First-principles data

| Compound | Symmetry | System | experimental value | Theory | Result |
|---|---|---|---|---|---|
| PaRb2F6 | P42/mnm | - | - | r²SCAN | closest Pa–F contact distance 2.20 angstrom; closest Rb–F contact distance 2.75 angstrom |
| Ga4Mg5 | C2/m | - | - | r²SCAN | mean atoms-in-molecules (AIM) basin volume for Mg 7.6 Å3; mean atoms-in-molecules (AIM) basin volume for Ga 35.5 Å3 |
| Ga4Na3RbSe6 | C2/m | - | - | r2SCAN+rVV10 | CB effective mass m_e* at 5° from the a* direction 0.20 mₑ; effective electron mass in the b direction 0.21 mₑ; m_e* (5° from [001]) 0.37 mₑ |
| Sn2Au3Ag3 | C2/m | - | - | r²SCAN | absorption cross section per unit volume of a small sphere in water from 400 to 700 nm 14 μm²/μm³; absorption cross section per unit volume of a small sphere in water from 700 to 1350 nm 3.4 μm²/μm³ |
| Tb3Se4 | I-43d | - | - | r²SCAN | ε_1 at 633 nm 5.3; imaginary part of the dielectric function at 633 nm 3.6 |
| orthorhombic YbH2 | - | - | bulk modulus 40.2 GPa (powder, compression in methanol-ethanol) | r²SCAN | K_0 60 GPa |
| CoVGe | Pnma | - | - | r²SCAN | elastic constant C44 96.3 GPa; elastic constant C55 102 GPa; elastic constant C66 123 GPa |
| Na7In3Se8 | P-1 | - | - | r2SCAN+rVV10 shifted to the HSE06 gap | 589 nm refractive index for polarization 38° off the c-axis 2.44; refractive index at 589 nm in a direction 42° from the b axis 2.48; RI at 589 nm (vibration direction 15° from a) 2.54 |
| Ga3Rh2NiSc3 | P-62m | - | - | r²SCAN | reflectance at 450 nm 52 %; reflectance at 550 nm 52 %; reflectance at 633 nm 45 %; reflectance at 650 nm 46 % |
| Ba3Rh2RuO9 | R3m | 99Ru Mössbauer spectrum | - | r²SCAN | ruthenium isomer shift referenced to metallic ruthenium -0.06 mm/s; nuclear quadrupole coupling constant of ruthenium 0.24 mm/s; main component V_zz of the EFG tensor at Ru 3.11 ×10²¹ V/m²; EFG asymmetry parameter η at the Ru site 0.00 |
| C2H6BaN8O4 | C2/c | - | - | r2SCAN+rVV10 | ΔH_f -0.67 eV atom⁻¹ |
| RbTlCr2O8 | P-3 | - | - | r²SCAN | electron density-of-states effective mass 4.1 mₑ; effective density of states for electrons at T = 300 K 2e+20 cm⁻³; splitting between the lowest and second-lowest conduction bands 0.70 eV; effective mass (holes) 4.2 mₑ; m*_DOS,h 8.3 mₑ; valence band effective density of states N_v at 300 K 6e+20 cm⁻³ |